Calculated properties

MgO in Fm-3m; MACE-MPA-0 (machine-learned potential); average volume per atom: 9.6 Å³ per atom; vs expt.: volume = 9.34 Å³/atom (296 K, diffraction)
BaPt$_{5}$ in P6/mmm, hexagonal; MACE-MPA-0 (machine-learned potential); average volume per atom: 20.0 Å³ per atom